First-principles data

tetragonal perovskite monostrontium ruthenate (space group I4/mcm, #140), under 5 GPa pressure by DFT-PBEsol -> density of states at the Fermi level 0.464 states/eV per atom, spin polarisation near the Fermi level -10.24 %, largest spin moment on one atom 1.064 μB, enthalpy relative to the Cmcm structure -30.54 meV/atom; vs experiment: SrRuO3 (Pnma) at ambient pressure: ordered moment = 1.4 μB (for Ru, neutron powder diffraction)
Mo4SSe5Te2 (space group P3m1, #156), P3m1 ordered phase, 12% dissimilar pairs by PBE+D3(BJ) -> hole mass (harmonic mean over directions) 0.965 m_e
Ga2GeSiO7 (space group Cm) by MACE-MPA-0 (machine-learned potential) -> volume 11.4 Å³/atom
Pt3S2Se4 (space group P-3m1, #164), uniaxial [11-20] strain of +0.75% by PBE+D3(BJ) -> mean transverse strain -0.302 %
rock-salt NaCl by DFT-r2SCAN -> lattice constant a 5.593 Å, density 2.218 g/cm³, mean distance to the nearest neighbour 2.797 Å; vs experiment: a = 5.6 Å (single crystal), density = 2.165 g/cm³ (printed as relative density)
ordered Sn0.5Ge0.5O, 2D sheet by DFT (LDA) (remark: doubtful: it relaxed to a cell whose proportions differ from the given one's by over 8%) -> calculated band gap 2.03 eV
Pb2SnTiS6 (space group Pm) by rVV10 -> volume 26.1 Å³/atom
HgSTeZn (space group R3m, #160) by DFT-PBE (remark: doubtful) -> elastic constant C44 15.53 GPa, Poisson's ratio (Hill average) 0.325, longitudinal speed of sound in a polycrystal 3.359 km/s, transverse speed of sound in a polycrystal 1.709 km/s, elastic Debye temperature 186.8 K